First-principles data

1. cubic Fe3Rh [Fm-3m]: MACE-MPA-0 (machine-learned potential) minimum optical phonon frequency ω_min at the Γ point (imaginary modes negative) 187.5 cm⁻¹
2. lonsdaleite (C) [P63/mmc], -2% biaxial strain in the (0001) plane: MACE-MPA-0 (machine-learned potential) minimum optical phonon frequency ω_min at the Γ point (imaginary modes negative) 574.5 cm⁻¹
3. rock-salt magnesium oxide, biaxial ε∥ = +3%, (001) plane: DFT-PBEsol minimum optical phonon frequency ω_min at the Γ point (imaginary modes negative) 299.4 cm⁻¹, ε∞ (isotropic average) 3.221, isotropically averaged refractive index n(λ → ∞) 1.795, ne − no -0.034; vs measured: unstrained MgO (Fm-3m): electronic permittivity = 2.95 (square of refractive index); unstrained MgO (periclase, Fm-3m): refractive index = 1.73 (single crystal, visible)
4. tetragonal Ge2HfZrO6 [P4/mmm]: SevenNet-l3i5 (machine-learned potential) minimum optical phonon frequency ω_min at the Γ point (imaginary modes negative) -287.6 cm⁻¹
5. CdPbS2 [P-4m2]: DFT (LDA) minimum optical phonon frequency ω_min at the Γ point (imaginary modes negative) 34.94 cm⁻¹
6. hexagonal tin dioxide (SnO2) [P6222]: PET-MAD-S 1.6+D3(BJ) (machine-learned potential) minimum optical phonon frequency ω_min at the Γ point (imaginary modes negative) -108.1 cm⁻¹
7. tetragonal perovskite barium titanate, biaxial ε∥ = +0.5%, (001) plane: DFT-PBEsol minimum optical phonon frequency ω_min at the Γ point (imaginary modes negative) -159.3 cm⁻¹, ε∞ (isotropic average) 6.269, isotropically averaged refractive index n(λ → ∞) 2.504, ne − no -0.141; vs measured: unstrained BaTiO3 (P4mm): refractive index = 2.4 (average), size of the birefringence = 0.097 (single crystal, at 450 nm); unstrained BaTiO3 (tetragonal perovskite, P4mm): electronic permittivity = 5.3 (single crystal, ellipsometry)
8. orthorhombic Pb2AsVO6 [Amm2]: SevenNet-0 (machine-learned potential) (remark: doubtful: it relaxed to a cell whose proportions differ from the given one's by over 8%) minimum optical phonon frequency ω_min at the Γ point (imaginary modes negative) -110.1 cm⁻¹
9. trigonal GaAl2N3 [P-3m1], biaxial ε∥ = +3.6%, (10-10) plane: DFT-PBEsol minimum optical phonon frequency ω_min at the Γ point (imaginary modes negative) 102.4 cm⁻¹, ε∞ (isotropic average) 6.261, isotropically averaged refractive index n(λ → ∞) 2.502; vs measured: GaAl2N3 (alloy, P63mc): refractive index = 2.174 (film, in the basal plane, prism coupling at 632.8 nm)
10. cubic Ca3CSe [Pm-3m], at the lattice parameters of Ca3CTe: rSCAN minimum optical phonon frequency ω_min at the Γ point (imaginary modes negative) -66.98 cm⁻¹
11. trigonal GeTiCSn [P3m1]: PET-OMAD-S (machine-learned potential) minimum optical phonon frequency ω_min at the Γ point (imaginary modes negative) 53.97 cm⁻¹
12. trigonal Mo2S3Se [P3m1], uniaxial [1-100] strain of -1.5%: GFN1-xTB (tight binding) (remark: doubtful: it relaxed to a cell whose proportions differ from the given one's by over 8%) minimum optical phonon frequency ω_min at the Γ point (imaginary modes negative) 19.44 cm⁻¹